Computed values

## Mg₃ZnO₄ (#139), +2.4% (001) biaxial strain
DFT (PBE) results
mean atomic volume: 10.0 Å3/atom

## BAlNP (#25)
PET-MAD-S 1.6 (machine-learned potential) results
remark: doubtful: it relaxed to a cell whose proportions differ from the given one's by over 8%
mean atomic volume: 11.3 Å3/atom

## B1 scandium monosulfide
RPBE results
computed VBM–CBM gap: 0.00 eV
measured: band gap = 0 eV (metallic, no gap)

## In₃N₂As (#156)
PET-MAD-S 1.6 (machine-learned potential) results
mean atomic volume: 19.2 Å3/atom

## In₂PSb (#160)
DFT (PBEsol) results
elastic stiffness constant C33: 98.66 GPa
elastic stiffness constant C44: 21.22 GPa
Poisson's ratio ν_H in the Hill approximation: 0.300
Vickers hardness predicted by an empirical model: 3.590 GPa
polycrystalline longitudinal elastic wave velocity v_l: 3.954 km s⁻¹
shear sound speed (polycrystalline): 2.114 km s⁻¹

## NaCl-type scandium monoselenide, ε_[110] = +0.75%, uniaxial
r2SCAN meta-GGA results
mean atomic volume: 20.4 Å3/atom
measured: unstrained ScSe (Fm-3m): volume = 20.09 Å³/atom (diffraction)

## omega-phase titanium, -1% (0001) biaxial strain
DFT (PBEsol) results
(ρλ)_ab: 11.91 10⁻¹⁶ Ω m²
product of resistivity and electron mean free path along the c direction: 14.03 10⁻¹⁶ Ω m²
strain energy per atom: 2.743 meV per atom
average of the two in-plane principal stresses (tension taken as positive): -2.731 GPa

## BeZn3Te4 (P-43m)
DFT (PBEsol) results
K_0: 53 GPa

## TiRuPtSi₂ (#119)
DFT (PBEsol) results
(ρλ)_ab: 15.25 10⁻¹⁶ Ω m²
product of resistivity and electron mean free path along the c direction: 8.845 10⁻¹⁶ Ω m²
Poisson's ratio ν_H in the Hill approximation: 0.343
polycrystalline longitudinal elastic wave velocity v_l: 5.741 km s⁻¹
shear sound speed (polycrystalline): 2.804 km s⁻¹
Debye temperature from elastic wave velocities: 380.9 K

## SbAlN2 (R-3m)
PET-OMAD-S (machine-learned potential) results
mean atomic volume: 11.5 Å3/atom

## γ-TiAl (P4/mmm)
PW91 results
mean atomic volume: 16.3 Å3/atom

## copper niobium sulfide (#121)
r2SCAN meta-GGA results
mean atomic volume: 18.7 Å3/atom
measured: Cu3NbS4 (P-43m): volume = 20.80 Å³/atom (294 K, diffraction)